Calculations on TiGeO₄ (space group P2/c) (same cell size and shape as SnGeO₄) with DD-PBE0 yield a calculated smallest direct gap of 3.840 eV.

With HSE06+BSE, we obtain for HfSi₂GeO₈ (space group Cmm2) (external pressure of 4.5 GPa) a refractive index at 589 nm with excitons of 1.997.

With r2SCAN, we obtain for NaS (space group R3m) a volume of 22 Å³/atom. Experiment gives NaS (R-3m) a volume of 26.23 Å³/atom (diffraction).

With HSE06, we obtain for MgCu2SiSe4 (space group I-42m) a formation energy of -0.7 eV/atom.

Calculations on PbTe (space group P6₃/mmc) (under biaxial strain of -1.2% in the (11-20) plane) with PBEsol yield a volume of 34 Å³/atom. In experiments on unstrained PbTe (Fm-3m), the volume is 33.73 Å³/atom (diffraction).

With LDA, we obtain for CsNO₃ (space group R3m) (remark: doubtful: it includes the strain energy of another functional's geometry) a formation energy of -1.3 eV/atom. As measured, CsNO3 (P31) has a formation enthalpy of -506.1 kJ/mol (298.15 K, National Bureau of Standards evaluation of thermochemical measurements).

Calculations on ZnCuHf₄ (space group P4/mmm) with MACE-MPA-0 (machine-learned potential) yield a volume of 19 Å³/atom.

With revTPSS, we obtain for HfCo2Ga (space group Fm-3m) (-1% uniaxial strain along [111]) a magnetic moment of 0.3 μB/atom. When unstrained HfCo2Ga (Fm-3m) is measured, the saturation moment per atom is 0.135 μB (at 4.2 or 5 K).

Calculations on VTiC₂ (space group P4/mmm) with GFN1-xTB (tight binding) yield a volume of 9 Å³/atom.

Calculations on CoFe₂ (space group P-3m1) (under biaxial strain of -3% in the (0001) plane) with PBEsol yield a density of states within about 0.2 eV of the Fermi level of 0.563 states/eV per atom, a spin polarisation near the Fermi level of -3.29 %, a largest spin moment on one atom of 2.658 μB, an energy relative to the unstrained cell of 31.62 meV/atom and a mean in-plane stress, positive in tension of -15.63 GPa.

Calculations on Ti₂Ge (space group P-62m) with r2SCAN-L yield a density of states within about 0.2 eV of the Fermi level of 0.607 states/eV per atom.

Calculations on AlAuS₂ (space group Pccm) with PET-OMat-S+D3(BJ) (machine-learned potential) yield a volume of 22 Å³/atom.

With PBEsol, we obtain for MgIn2HfO6 (space group R3) an electron effective mass of 0.31 m_e.

With HSEsol, we obtain for TiTe₂ (space group Fd-3m) a calculated band gap of 0.0 eV. Experiment gives TiTe2 (P-3m1) a band gap of 0 eV (metallic, no gap).

With PET-MAD-S 1.6 (machine-learned potential), we obtain for orthorhombic Cu₂GeSe₃ (remark: without LO-TO splitting) a highest zone-center phonon of 262 cm-1.

Calculations on Sr6AsN (space group C2/m) with r2SCAN yield a mean distance from the As site to its 6 nearest neighbours of 3.079 Å.